First-principles data

CuCoTi (#74) by PET-OMat-S (machine-learned potential) (remark: without LO-TO splitting) => maximum zone-center phonon frequency (no LO-TO splitting) 386 cm-1
TiCoSi4 (Amm2) by SevenNet-l3i5 (machine-learned potential) (remark: without LO-TO splitting) => maximum zone-center phonon frequency (no LO-TO splitting) 449 cm-1
Hg6S5Te (P3m1) by PET-OMat-S (machine-learned potential) (remark: without LO-TO splitting) => maximum zone-center phonon frequency (no LO-TO splitting) 267 cm-1
anatase HfO2 (I41/amd), -0.5% biaxial strain in the (001) plane by MACE-MPA-0+D3(BJ) (machine-learned potential) (remark: without LO-TO splitting) => maximum zone-center phonon frequency (no LO-TO splitting) 593 cm-1; vs experiment: unstrained HfO2 (monoclinic, P21/c): highest zone-centre phonon = 774 cm⁻¹ (highest Raman-active mode, Raman spectroscopy)
ordered AlP$_{0.25}$As$_{0.5}$Sb$_{0.25}$ (#156) by DFT (PBE) (remark: without LO-TO splitting) => maximum zone-center phonon frequency (no LO-TO splitting) 421 cm-1
ordered HgS$_{0.25}$Se$_{0.25}$Te$_{0.5}$ (#111) by Stillinger-Weber (force field) (remark: without LO-TO splitting) => maximum zone-center phonon frequency (no LO-TO splitting) 323 cm-1
potassium tellurite (K$_2$TeO$_3$) (#147), (0001) in-plane biaxial strain of -1.5% by DFT (PBEsol) (remark: without LO-TO splitting) => maximum zone-center phonon frequency (no LO-TO splitting) 751 cm-1
cubic lead titanate (#221) by PET-OMat-S+D3(BJ) (machine-learned potential) (remark: without LO-TO splitting) => maximum zone-center phonon frequency (no LO-TO splitting) 480 cm-1; vs experiment: PbTiO3 (tetragonal perovskite, P4mm): highest zone-centre phonon = 626.8 cm⁻¹ (ceramic, 300 K, unpolarised Raman)